| Formula | Symmetry | System | Theory | Remark | Result | experiment |
|---|---|---|---|---|---|---|
| ordered Ba0.5Ca0.5SO4 | P321, #150 | - | r²SCAN | - | magnetic moment 0.00 μB per atom | - |
| ZnAl2Te4 (zinc aluminum telluride) | I-4, #82 | - | DD-r²SCANH with spin-orbit coupling | - | DD-r2SCANH minimum direct gap minus fundamental gap 0.15 eV | - |
| LaCoNiP2 | I-4m2 | - | r²SCAN | - | magnetic moment 0.34 μB per atom | - |
| Y2Te3 (yttrium(III) telluride) | P-3m1, #164 | - | GGA-PBE | - | magnetic moment 0.00 μB per atom | - |
| K4MnOF4 | P21/m, #11 | - | r²SCAN | - | average volume per atom 17.5 Å³ per atom | - |
| MnPdF4 | Pmn21, #31 | element: Pd | PBEsol+U+V | - | mean Hubbard parameter U from linear-response calculations 5.69 eV; metal–ligand Hubbard ⟨V⟩ (LR) 1.10 eV; d-orbital contribution to the valence band maximum from PBEsol+U+V 50 % | - |
| AgAuBr2 | C2/m, #12 | - | r²SCAN | - | computed bandgap energy 1.69 eV | - |
| LiCON | Pca21, #29 | - | r²SCAN | - | formation energy per atom -0.97 eV/atom | - |
| Sc2FeAlSi | C2/m, #12 | - | r²SCAN | - | mass per unit volume 3.80 g/cm³; energy above the lowest-energy combination of other phases 94 meV/atom; cohesive energy (E_coh) 4.70 eV/atom; density of states at the Fermi level 0.50 per eV per atom | - |
| Cs2WMn2As4 | P42/nnm, #134 | - | r²SCAN+rVV10 | - | computed bandgap energy 0.00 eV | - |
| Be7B2C3 | R3m, #160 | - | GGA-PBE | - | formation energy per atom -0.14 eV/atom | - |
| LuTiTaO6 | Cc, #9 | - | GGA-PBE | - | formation energy per atom -3.12 eV/atom | - |
| MnFeIr4 | P4mm, #99 | - | r²SCAN | - | maximum local moment m_max 3.44 μ_B; saturation magnetization 0.00 T; magnitude of the spin polarization at the Fermi level 0.0 %; lowest energy among non-FM spin configurations, referenced to FM -232.2 meV per magnetic atom | - |
| CaPbV2O6 | I4mm, #107 | - | r²SCAN | - | maximum local moment m_max 0.69 μ_B; saturation magnetization 0.00 T; lowest energy among non-FM spin configurations, referenced to FM -30 meV per magnetic atom | - |
| MgCr2HfN4 | P2/m | - | HSE | - | average volume per atom 9.8 Å³ per atom | - |
| Ni2VReO6 | R3, #146 | - | r²SCAN | - | formation energy per atom -1.70 eV/atom | - |
| Ruddlesden-Popper strontium orthotitanate | I4/mmm, #139 | - | r²SCAN | - | r2SCAN-calculated ε_inf 4.55 | electronic permittivity = 4.5 (powder, infrared reflectivity fit) |
| Sr2BiRhO6 | P21/c | - | r²SCAN | - | magnetic moment 0.00 μB per atom | - |
| ordered LiSn0.5Si0.5S2 | I-42m, #121 | - | r²SCAN+rVV10 | - | mass per unit volume 3.06 g/cm³; energy above the lowest-energy combination of other phases 25 meV/atom; cohesive energy (E_coh) 3.99 eV/atom | - |
| LaTaO4 (lanthanum tantalate) | I41/amd, #141 | - | r²SCAN | - | bulk modulus B0 118 GPa | - |
| Ac4Cu3IrO12 | P2/m, #10 | - | r²SCAN | the magnetic order is undecided | maximum local moment m_max 0.82 μ_B; saturation magnetization 0.10 T; magnitude of the spin polarization at the Fermi level 36 % | - |
| ScRu2Si | Fm-3m, #225 | - | r²SCAN | - | mass per unit volume 8.13 g/cm³; cohesive energy (E_coh) 6.03 eV/atom; density of states at the Fermi level 0.85 per eV per atom | - |
| Sc4NiPt6Ga6 | Im-3m, #229 | - | r²SCAN | - | magnetic moment 0.00 μB per atom | - |
| BaFeGaO4 | C2, #5 | - | r²SCAN+rVV10 | - | formation energy per atom -2.32 eV/atom | - |